crystal	space group	system	method	remark	result	measured
Pd3Zn2In	P4/mmm	-2.4% uniaxial strain along [100]	DFT-r2SCAN	-	unit-cell parameter c 9.893 Å; theoretical density 10.32 g cm⁻³; average nearest-neighbor distance ⟨d_NN⟩ 2.672 Å; shortest Pd–X distance (X in the first shell) 2.636 Å; longest Pd–neighbour distance in the first coordination sphere 3.102 Å; average transverse strain 1.178 %	-
rhombohedral NaZnF₃	No. 161	-	PET-MAD-S 1.6 (machine-learned potential)	without LO-TO splitting	maximum zone-center phonon frequency (no LO-TO splitting) 512 cm^-1	-
hexagonal GaSe	No. 194	-	PET-OMat-S (machine-learned potential)	-	volume per atom 26 Å³ per atom	GaSe (P-6m2): volume 24.14 Å³/atom (diffraction)
orthorhombic Br	No. 64	under an applied pressure of 2 GPa	HSE06+D3	-	longest Br–neighbour distance in the first coordination sphere 2.308 Å; ΔV/V_0 -17.34 %	-
trigonal HfSnTe₄	No. 164	under an applied pressure of 8 GPa	r²SCAN+D3(BJ)	-	lattice parameter a 3.858 Å; unit-cell parameter c 24.73 Å; theoretical density 8.411 g cm⁻³; average nearest-neighbor distance ⟨d_NN⟩ 2.846 Å; shortest Sn–X distance (X in the first shell) 2.857 Å; longest Sn–neighbour distance in the first coordination sphere 2.890 Å	-
HfGeN2O	Cc	-1.5% biaxial strain in the (001) plane, other dimensions held	GW (G0W0@r²SCAN)	-	theoretical band gap E_g 5.0 eV	-
trigonal WTi₂S₂Te₄	No. 156	-	DFT (LDA)	-	electronic DOS in a window of about ±0.2 eV centered on the Fermi energy 0.610 states/eV per atom	-
triclinic C₁₄H₁₄Cl₂ZnN₂O	No. 2	-	HSE06+D3	doubtful	m_h* (harmonic average over directions) 2.206 mₑ	-
tetragonal HfSnSi₂O₈	No. 119	-	vdW-DF2	-	volume per atom 12 Å³ per atom	-
orthorhombic InGeBi	No. 62	using the InSnBi cell parameters	DFT-PBEsol	-	electronic DOS in a window of about ±0.4 eV centered on the Fermi energy 0.491 states/eV per atom	-
tetragonal SnGeS₄	No. 112	-	r²SCAN0	-	theoretical band gap E_g 3.2 eV	-
tetragonal Pt₄Ni₅	No. 87	-	DFT-PBEsol	-	net spin moment 0.5 μ_B/atom	-
KMnCl3	Pm-3m	-1% biaxial strain in the (111) plane	MACE-MPA-0 (machine-learned potential)	-	volume per atom 25 Å³ per atom	-
tetragonal Sr₂IrPt₃In₄	No. 115	-	vdW-DF-C09	-	formation energy from the elements -0.5 eV atom⁻¹	-
antiperovskite Co₃CuN	-	-	DFT-HSE06	-	formation energy from the elements 0.0 eV atom⁻¹	-
orthorhombic MnFe₂Pb₃	No. 65	-	PET-OMat-S (machine-learned potential)	-	volume per atom 20 Å³ per atom	-
Sc6Mn3AlGa2C3	C2/m	-2.4% uniaxial strain along [100], other dimensions held	MACE-MPA-0 (machine-learned potential)	-	strain energy 4.619 meV/atom; uniaxial stress (tension positive) -4.151 GPa	-
trigonal W₅MoN₆	No. 156	(0001) biaxial strain, ε = +1%	DFT-r2SCAN	-	theoretical band gap E_g 0.0 eV	-
Mo	Fm-3m	-	AM05+SOC	-	electronic DOS in a window of about ±0.2 eV centered on the Fermi energy 1.290 states/eV per atom; avg. Fermi velocity v_F 5.253 10⁵ m/s	-
tetragonal UNi₅Al₂	No. 139	-	DFT-PBEsol	-	formation energy from the elements -0.4 eV atom⁻¹	-
In2TiFCl4	P4/mmm	-	BEEF-vdW	-	electronic DOS in a window of about ±0.2 eV centered on the Fermi energy 0.427 states/eV per atom; spin polarization near E_F 100 %; largest atomic spin magnetic moment 0.877 μB	-
monoclinic HfTaSe₃Te	No. 6	-	optB88-vdW	-	theoretical band gap E_g 0.0 eV	-
tetragonal Sc₅InN₆	No. 123	-	DFT-r2SCAN	-	lattice parameter a 3.205 Å; unit-cell parameter c 13.65 Å; theoretical density 5.016 g cm⁻³; average nearest-neighbor distance ⟨d_NN⟩ 2.244 Å	-
tetragonal Zr₃Pd₅	No. 123	-	DFT-r2SCAN	-	theoretical density 9.511 g cm⁻³; average nearest-neighbor distance ⟨d_NN⟩ 2.799 Å; lattice parameter a 3.463 Å; unit-cell parameter c 11.73 Å; avg. NN distance at the Zr site (14 neighbors) 3.046 Å	-
Co4Ga	I4/m	-1.2% biaxial strain in the (001) plane	DFT-PBEsol	-	strain perpendicular to the (001) plane 1.584 %	-
monoclinic Hf₃Ti₂S₅Se₅	No. 8	(010) biaxial strain, ε = -2%	r²SCAN+D3(BJ)	-	strain energy 5.460 meV/atom; average in-plane normal stress (+ tensile, − compressive) -2.006 GPa	-
triclinic Zr₂PdS₆	No. 2	-	SevenNet-0+D3(BJ) (machine-learned potential)	doubtful: it relaxed to a cell whose proportions differ from the given one's by over 8%	frequency of the lowest Γ-point optical mode (negative values denote imaginary frequencies) 70.28 cm^-1	-
Pt4TiSSe9	P3m1	-	rVV10	-	formation energy from the elements -0.5 eV atom⁻¹	-
hexagonal MoO₃	No. 173	-	rSCAN	-	theoretical band gap E_g 2.6 eV	MoO3 (Pnma): band gap 2.9 eV (direct)
tetragonal IrRh₆In	No. 123	[001] axis strained uniaxially by -1.5%	r²SCAN+SOC	-	electronic DOS in a window of about ±0.2 eV centered on the Fermi energy 0.869 states/eV per atom; strain energy 2.524 meV/atom; uniaxial stress (tension positive) -3.772 GPa	-
tetragonal BaCaNi₂Si₂	No. 99	-	MACE-MPA-0 (machine-learned potential)	doubtful: it relaxed to a cell whose proportions differ from the given one's by over 8%	formation energy from the elements -0.5 eV atom⁻¹	-
tetragonal NaGaTe₂	No. 140	-	PET-MAD-S 1.6 (machine-learned potential)	-	second-order elastic constant C44 12.00 GPa; polycrystalline Poisson's ratio ν (Hill average) 0.312	-